formula	space group	system	functional	remark	volume per atom [Å³/atom]	experimental value
AuMoTa₂	Fm3̄m, no. 225	-	r2SCAN+SOC	-	17.1	-
SnAu₂Pd₂	I4/mmm, no. 139	-	r²SCAN	-	17.1	-
dhcp Pd	-	-	LAK	-	16.4	Pd (Fm-3m): volume 14.75 Å³/atom (diffraction)
ZrV2C2	R-3m	-	HSE06	-	11.6	-
Hf₃STe₃Se₂	P1, no. 1	-	r2SCAN+D3(BJ)	-	28.1	-
CuPtLa₂N	P4/mmm, no. 123	-	PET-OMat-S (machine-learned potential)	-	20.2	-
Cu₂Pt	Cmcm, no. 63	-	r2SCAN+rVV10	-	12.7	-
MoZn7	Fm-3m	-	optPBE-vdW	-	15.2	-
Sn₃HfSSe₇	P3m1, no. 156	+1.2% biaxial strain in the (0001) plane	rVV10	-	26.7	-
O	Cmcm, no. 63	at 3 GPa	r2SCAN+D3(BJ)	-	10.2	-
Zr₃SSeTe₄	P3m1, no. 156	+2% biaxial strain in the (0001) plane	rVV10	-	29.9	-
ZrO₂	P4₂/nmc, no. 137	-	WC	-	11.0	volume 11.13 Å³/atom (diffraction)
antiperovskite InSc₃N	-	-2.4% uniaxial strain along [110]	HSE06	-	17.3	unstrained InSc3N (Pm-3m): volume 17.60 Å³/atom (diffraction)
Hf3TeSe8	R-3m	-	LDA	-	25.0	-
ZnCo₄	I4/m, no. 87	at 8 GPa	r²SCAN	-	10.8	-
Ga₂AuLa	R3̄m, no. 166	+1.5% biaxial strain in the (0001) plane	PET-MAD-S 1.6 (machine-learned potential)	-	22.4	-
Sr2Ca2Mg2AsP3	Cm	-	HSE06	-	25.3	-
Pd₂Zr₃Hf	P4mm, no. 99	-	HSE06	-	19.9	-
In₂Ba₃O₆	I4/mmm, no. 139	-	BEEF-vdW	-	18.1	volume 17.29 Å³/atom (diffraction)
GaScN₂	R3̄m, no. 166	+2% uniaxial strain along [0001]	PET-OMat-S+D3(BJ) (machine-learned potential)	-	10.5	-
ZnHg₂CdS₄	Amm2, no. 38	-	Stillinger-Weber (force field)	-	23.7	-
WVGe₄	C2/m, no. 12	-	N12	-	14.4	-
Y2Hf2Ru3Ir	I4mm	-	r²SCAN	-	18.3	-
TeO₂	C2/c, no. 15	-	BEEF-vdW	doubtful: it relaxed to a cell whose proportions differ from the given one's by over 8%	17.6	TeO2 (P41212): volume 14.66 Å³/atom (diffraction)
WMn₂	C2/m, no. 12	-	PBEsol	-	12.5	-
Pb₂Si₃Ge₃	Cm, no. 8	-	HSE06	-	25.5	-
V3Re2WP6	P-31m	-	PBEsol	-	13.3	-
Zn₄MgSe₂Te₃	I4̄m2, no. 119	-	HSE06	-	27.3	-
AlAgSr₂	C2, no. 5	-	r2SCAN+D3(BJ)-ATM	-	32.4	-
MoNb₂Si₆	C222, no. 21	-	PET-OMAD-S (machine-learned potential)	-	14.0	-
Sn₂Nb₃Hf	Amm2, no. 38	-	MACE-MPA-0 (machine-learned potential)	-	19.8	-
MgBeHg2S4	I-42m	-	PBEsol	-	21.3	-